Calculated properties

With DFT-r2SCAN, we obtain for AlBAs2 [P-4m2] (under uniaxial strain of +1.6% in the [001] direction) an average volume per atom of 18.3 Å^3/atom.
With r²SCAN+rVV10, we obtain for ScRhNi2 [P4/mmm] an average volume per atom of 13.2 Å^3/atom.
With DFT-PBEsol, we obtain for Ti6PdPt [Pm-3] an electronic DOS in a window of about ±0.4 eV centered on the Fermi energy of 1.264 states/eV per atom, a Voigt–Reuss–Hill shear modulus of 55.00 GPa, a polycrystalline Young's modulus (Hill) of 148.1 GPa, a largest normal-mode wavenumber at the simulation cell's Brillouin-zone center of 300.3 cm⁻¹, a mixing energy relative to Ti3Pt and Ti3Pd in the Pm-3n structure of 1.956 meV/atom and a VRH Poisson's ratio of 0.346.
With DFT-HSE06, we obtain for CsIrSe2 [P6_3/mmc] a Debye temperature from elastic constants of 238.1 K.
Calculations on Mg3Hf2Zr4In3 [P-1] with DFT-PBEsol yield a ΔEf of -0.18 eV per atom.
With DFT-PBEsol, we obtain for Sn2PbGe3Te6 [P1] (remark: doubtful: the gap is so narrow that the bands may be inverted) a conduction-band effective mass of 0.14 m_0.
With PET-OMat-S (machine-learned potential), we obtain for L10 NiPd a bulk modulus of 175 GPa.
Measurements on In0.5Ga0.5P (alloy, F-43m) at ambient pressure find a band gap of 1.9 eV (295 K). With DFT-HSE06, we obtain for ordered In0.5Ga0.5P [Cmmm] (6 GPa) a theoretical band-gap energy of 1.86 eV.
As measured, unstrained K (Im-3m) has a plasma energy of 3.84 eV (300 K, extrapolated from infrared, Drude fit from infrared) and a plasma energy of 3.9 eV. With DFT-PBEsol, we obtain for bcc potassium ((001)-plane biaxial strain: -2%) an electronic DOS in a window of about ±0.2 eV centered on the Fermi energy of 0.738 states/eV per atom, an average Fermi velocity of 8.281 10⁵ m/s, an orientationally averaged unscreened plasma frequency of 4.240 eV, an in-plane Drude plasma frequency of 4.239 eV, an intraband plasma energy for polarisation parallel to the c axis of 4.243 eV and a mean ρ0 × λ over crystal directions of 21.67 10⁻¹⁶ Ω m².
Calculations on TiRuZnSn [I-4m2] with PET-OMAD-S (machine-learned potential) yield a lowest optical phonon frequency at Γ (imaginary shown as negative) of 116.0 cm⁻¹.
With DFT-r2SCAN, we obtain for TiSiC2 [R3m] (4.5 GPa) an average volume per atom of 11.5 Å^3/atom.
When unstrained TiS2 (P-3m1) is measured, the volume is 18.96 Å³/atom (diffraction). With DFT (LDA), we obtain for 1T-titanium disulfide (under uniaxial strain of +1% in the [11-20] direction) an average volume per atom of 17.4 Å^3/atom.
With SevenNet-l3i5 (machine-learned potential), we obtain for TiMnPt2 [I4/mmm] a bulk modulus of 173 GPa.
Calculations on Zr3ScAg4Ga4 [C2/m] with PET-OMat-S (machine-learned potential) yield an average volume per atom of 18.6 Å^3/atom.
Calculations on ordered Sc0.625Ga0.375N [Pmmm] with DFT-r2SCAN yield an average volume per atom of 10.7 Å^3/atom.
With MACE-MPA-0 (machine-learned potential), we obtain for La3Zn2 [I4/mmm] an average volume per atom of 28.6 Å^3/atom.
Calculations on Zr2GaSb3 [P-4m2] with PET-MAD-S 1.6 (machine-learned potential) yield an average volume per atom of 22.7 Å^3/atom.
With SevenNet-0+D3(BJ) (machine-learned potential), we obtain for In3Ga3SSe5 [Cm] (remark: without LO-TO splitting) a highest optical phonon frequency at Γ of 283 cm⁻¹.
Calculations on Rb2AgBi [Cmcm] with r²SCAN+SOC yield a theoretical minimum vertical band gap of 1.083 eV.
Calculations on MgZn3S3Se [Cm] with BEEF-vdW yield a theoretical band-gap energy of 1.95 eV.
Experiment gives ZnN6 (P21/c) a = 3.459, b = 16.261 Å (experimental cell quoted from ICSD 430428, on the paper's own axes). With r²SCAN+D3(BJ), we obtain for ZnN6 [P2_1/c] ((001)-plane biaxial strain: +1%) an a-axis lattice constant of 3.475 Å, a unit-cell parameter b of 16.25 Å, a c-axis lattice parameter of 7.256 Å, a D_calc of 2.608 g/cm³, a mean nearest-neighbor separation of 1.279 Å and a shortest Zn nearest-neighbour distance of 1.982 Å.
With DFT-HSE06, we obtain for RbLi2SeCl [I4mm] an average volume per atom of 24.6 Å^3/atom.
Calculations on CaNb2Ir2 [I4/mmm] with DFT-PBEsol yield a ΔEf of -0.41 eV per atom.
Calculations on GaAlB2N4 [R3m] with DFT-PBEsol yield an average volume per atom of 8.4 Å^3/atom.
With BEEF-vdW, we obtain for Sc4Al3N7 [R3m] a theoretical minimum vertical band gap of 1.476 eV.
With rSCAN, we obtain for Pt5CdP [P4/mmm] (remark: doubtful: it includes the strain energy of another functional's geometry) a ΔEf of -0.40 eV per atom.
Calculations on Ti2N2O [I4/mmm] with DFT-HSE06 yield a theoretical minimum vertical band gap of 2.139 eV, a Voigt–Reuss–Hill shear modulus of 52.75 GPa, a polycrystalline Young's modulus (Hill) of 144.9 GPa, a C11 of 242.1 GPa, a C12 of 190.5 GPa and a C13 of 141.2 GPa.
With DFT-HSE06, we obtain for Nb5Mo3 [Cmmm] a ΔEf of -0.07 eV per atom.
With vdW-DF2, we obtain for Cd3ZnSe2Te2 [P3m1] a theoretical band-gap energy of 0.00 eV.
With mBEEF, we obtain for K2Rb2SeTe [R3m] a mixing energy relative to Rb4SeTe and K4SeTe in the R-3m structure of 9.086 meV/atom.
Calculations on hexagonal close-packed aluminum (under uniaxial strain of +0.8% in the [0001] direction) with DFT (LDA) yield a lowest optical phonon frequency at Γ (imaginary shown as negative) of 140.9 cm⁻¹.
In experiments on PtO2 (Pa-3), the bulk modulus is 314 GPa. With PET-OMAD-S (machine-learned potential), we obtain for CaCl2-type platinum dioxide a bulk modulus of 219 GPa.